| crystal | symmetry | case | theory | remark | result | lab value |
|---|---|---|---|---|---|---|
| ScCuO3 | Pbcm, No. 57 | - | PBEsol | - | median optical transition energy E_med 2.594 eV | - |
| Ti2InN | P63/mmc | -1.5% biaxial strain in the (0001) plane | PBEsol | - | N(E) within ~0.2 eV of EF 0.476 states/eV per atom; elastic strain energy 5.180 meV/atom; mean in-plane normal stress in the tension-positive convention -4.248 GPa | - |
| MgMnSe2 | P4/mmm, No. 123 | P = 10 GPa | PBEsol | not the ground state | atomic volume 17.1 Å3/atom | - |
| TlNiScF6 | P312 | - | CHGNet 0.3.0 (machine-learned potential) | - | atomic volume 17.7 Å3/atom | - |
| CdB2O4 | I4/m | -3.6% uniaxial strain along [001] | TASK | - | hole eff. mass (directional harmonic avg.) 1.412 m_0 | - |
| CoRuNi4Zn2C2 | I4/mmm, No. 139 | - | r²SCAN | - | lattice parameter a 5.311 Å; unit-cell edge length c 7.615 Å; density 8.497 g/cm^3; average nearest-neighbor distance 2.030 Å | - |
| RhCu7 | Fm-3m, No. 225 | - | r²SCAN | - | lattice parameter a 7.233 Å; density 9.616 g/cm^3; average nearest-neighbor distance 2.557 Å; d_min(Rh–first shell) 2.557 Å; longest Rh bond length in the first coordination shell 2.557 Å | - |
| CeAu2Si2 | I4/mmm | - | r²SCAN | - | calculated band-gap energy 0.00 eV | band gap = 0 eV (a metal, no gap) |
| YSe2 | P4/nmm, No. 129 | - | HSE06 | - | N(E) within ~0.2 eV of EF 0.117 states/eV per atom | - |
| VO | I-4m2, No. 119 | - | PBEsol | - | atomic volume 11.2 Å3/atom | VO (Fm-3m): volume = 8.74 Å³/atom (diffraction) |
| Y2SeO6 | I-42m | -3% biaxial strain in the (110) plane | GLLB-SC | doubtful | hole eff. mass (directional harmonic avg.) 2.011 m_0 | - |
| Ge4H8N2S2 | C2/c, No. 15 | - | HSE06 | - | effective mass of electrons 0.60 m_0 | - |